CrF6 (space group R-3) | r²SCANh | calculated energy gap: 2.71 eV
paratellurite (tellurium dioxide) | DD-RSH-CAM | calculated energy gap: 4.76 eV; vs measured: band gap 3.58 eV (powder, 295 K, diffuse reflectance)